Computed values

B2NP (P-4m2), -1.2% (110) biaxial strain by vdW-DF2 => mean atomic volume 8.8 Å³/atom
V4In3 (P6/mmm), lattice parameters set to Ti4In3 values by DFT-PBEsol => average distance from the V site to its first coordination shell 3.049 angstrom
Co2NiAl (P4/mmm), uniaxial strain ε = -3% along [110] by HSE03 => lowest zone-center optical phonon frequency (negative if imaginary) 171.9 cm^-1
NiPtCu8 (P4/m), -0.8% (001) biaxial strain by DFT-PBEsol => mean atomic volume 11.6 Å³/atom
Zr2TiSn (P4/mmm) by SCAN+rVV10 => D(E) averaged from about 0.2 eV below to about 0.2 eV above EF 1.121 states/eV per atom, average vF 2.716 10⁵ m/s
NaMgAsO4 (I-4) by DFT-PBEsol (remark: without LO-TO splitting) => top zone-centre optical mode 827 cm^-1
InBN2 (P-4m2) by PET-MAD-S 1.6 (machine-learned potential) => lowest zone-center optical phonon frequency (negative if imaginary) 243.3 cm^-1, isotropic average of the lattice thermal conductivity tensor at 300 K 30.59 W/(m K), in-plane (⊥ c) lattice thermal conductivity at 300 K 32.01 W/(m K), lattice contribution to the c-axis thermal conductivity at 300 K 27.77 W/(m K), isotropic average of the lattice thermal conductivity tensor at 300 K in the absence of isotopic disorder 30.78 W/(m K)
Na2Zn2PAs (P-6m2) by PET-OMat-S (machine-learned potential) => bulk modulus 36 GPa
In4BiSb3 (P-43m), uniaxial strain ε = +2.4% along [001] by MACE-MPA-0 (machine-learned potential) => mean atomic volume 37.1 Å³/atom
ZrWS3Te (P3m1) by DFT (LDA) => mean atomic volume 20.6 Å³/atom
diamond cubic elemental tin, +0.5% (110) biaxial strain by DFT-r2SCAN => mean atomic volume 35.6 Å³/atom [lab value: unstrained Sn (Fd-3m): volume = 34.19 Å³/atom (diffraction)]
PdAl2 (Fm-3m) by DFT-r2SCAN => lowest zone-center optical phonon frequency (negative if imaginary) 241.1 cm^-1
Mg3ZnS2Se2 (C2) by DFT (LDA) => mean atomic volume 23.1 Å³/atom
Cr2FeAl (Pmmm), +1.2% (001) biaxial strain by DFT-PBEsol (remark: doubtful) => unit-cell parameter a 2.929 angstrom, unit cell dimension b 3.920 angstrom, lattice parameter c 4.071 angstrom, crystal density 6.636 g/cm3, mean NN distance 2.447 angstrom, shortest Al–neighbor distance in the first coordination shell 2.447 angstrom
CrB-type vanadium monoboride, +2.4% equibiaxial strain in (100), other strain components zero by DFT-r2SCAN (remark: without LO-TO splitting) => top zone-centre optical mode 722 cm^-1
BaCu2Sb2 (P4/nmm) by HISS => mean atomic volume 23.7 Å³/atom
InAlS3 (R3m), +2.25% biaxial strain in the (0001) plane, other dimensions held by r2SCAN+D3(BJ) => computed minimum direct band gap 2.252 eV
Ca2Ge3 (C2/m) by DFT-r2SCAN => mean atomic volume 24.5 Å³/atom
Mo2CuNi (Pmm2) by OFR2 => ΔEf 0.11 eV atom⁻¹
ZnPbPAs (R3m) by DFT-PBEsol (remark: metallic, and in good metals electrons carry most of the heat; the lattice part leaves out scattering by electrons, so may be too high) => lowest zone-center optical phonon frequency (negative if imaginary) 41.51 cm^-1, isotropic average of the lattice thermal conductivity tensor at 300 K 12.43 W/(m K), in-plane (⊥ c) lattice thermal conductivity at 300 K 14.88 W/(m K), lattice contribution to the c-axis thermal conductivity at 300 K 7.518 W/(m K), isotropic average of the lattice thermal conductivity tensor at 300 K in the absence of isotopic disorder 12.77 W/(m K)
Ti5Cu (Cmmm) by rev-vdW-DF2 => D(E) averaged from about 0.2 eV below to about 0.2 eV above EF 1.568 states/eV per atom
Ba2CaSiO5 (P-42m) by DFT-r2SCAN (remark: doubtful) => mh* (harmonic average over directions) 1.010 m₀
ZrSi2C3 (Imm2), -2.4% biaxial strain in the (100) plane by B3LYP => computed band gap 1.54 eV
Sr2SbAs5 (Cm) by DFT-r2SCAN (remark: doubtful) => mh* (harmonic average over directions) 0.449 m₀